Rh2Ga9 (Pc): theory against experiment

### Superconducting temperature
| source | value | notes |
|---|---|---|
| PBEsol, by McMillan's formula | 1.2 K | calculated |
| PBEsol | 1 K | calculated |
| PBEsol, by Allen and Dynes formula | 1.3 K | calculated |
| experiment | 1.9 K | - |

### Band gap
| source | value | notes |
|---|---|---|
| r²SCAN | 0.00 eV | calculated |
| experiment | 0 eV | Rh2Ga9 type, a metal, no gap |

### Volume
| source | value | notes |
|---|---|---|
| r²SCAN | 16.29 Å³/atom | calculated |
| experiment | 16.40 Å³/atom | diffraction |

### Debye temperature
| source | value | notes |
|---|---|---|
| r²SCAN | 342 K | calculated |
| experiment | 324 K | Rh2Ga9 type |